Formula  Space group  Theory  Mean atomic volume [Å³/atom]  expt.
monoclinic C3H8ClNO4  P21/c, monoclinic  r²SCAN+D3(BJ)  8.9  volume 9.71 Å³/atom (293 K, diffraction)
hexagonal Al3ScC3  P63/mmc, hexagonal  PET-OMat-S (machine-learned potential)  11.7  volume 11.68 Å³/atom (diffraction)